crystal & symmetry & case & theory & result & experimental value \\
\hline
MgO & - & uniaxial [110] strain of +1.6%, laterally clamped & PBEsol & theoretical minimum direct band gap 4.402 eV & unstrained MgO (magnesia, Fm-3m): band gap 7.8 eV \\
orthorhombic Sr2CdAsSb & Cmc21 & under biaxial strain of +1% in the (010) plane & DD-r²SCANH & theoretical minimum direct band gap 1.124 eV & - \\
monoclinic AgAl2S3I & Cm & keeping the AgGa2S3I lattice & HSE06 & theoretical minimum direct band gap 2.887 eV & - \\
cubic FrCsTiCl6 & F-43m & - & DD-r²SCANH & theoretical minimum direct band gap 5.337 eV & - \\
rhombohedral MgTe & R-3m & -2% axial strain in the [11-20] direction & HSE06+D3 & theoretical minimum direct band gap 3.065 eV; strain energy Es 1.543 meV atom⁻¹; uniaxial stress σ (positive in tension) -0.732 GPa & unstrained MgTe (F-43m): band gap 3.6 eV \\
PNO & P32 & - & LAK & theoretical minimum direct band gap 6.672 eV & - \\
KAg2SbSe3S & Cm & - & r²SCANh & theoretical minimum direct band gap 1.612 eV & - \\
orthorhombic AgCu2PS4 & Pmn21 & - & GW (G₀W₀@HSE06) & theoretical minimum direct band gap 2.554 eV & - \\
monoclinic Pb6S5Se & C2/m & - & HSE06 & theoretical minimum direct band gap 0.847 eV & - \\
tetragonal Al2CTe & I-42d & - & r2SCAN & theoretical minimum direct band gap 1.075 eV & - \\
orthorhombic Mg2PtO4 & Cmmm & - & PBE0-1/3 & theoretical minimum direct band gap 5.437 eV & - \\
orthorhombic Cs2Pd2PtSe4 & Fmmm & under biaxial strain of +0.75% in the (010) plane & HSE06 & theoretical minimum direct band gap 2.129 eV & - \\
pyrite-type MgF2 & - & - & HSE06 & theoretical minimum direct band gap 9.353 eV & MgF2 (P42/mnm): optical gap 11.8 eV (single crystal, approximate one-photon absorption edge) \\
tetragonal NaMg2AlS4 & I-42m & - & HSE12s & theoretical minimum direct band gap 4.609 eV & - \\
orthorhombic Sc2YN3 & Pmmn & - & HSE06 & theoretical minimum direct band gap 0.926 eV; orientationally averaged effective hole mass (harmonic average) 0.351 m₀ & - \\
tetragonal AlBN2 & P-4m2 & at p = 5 GPa & HSE06 & theoretical minimum direct band gap 4.422 eV & - \\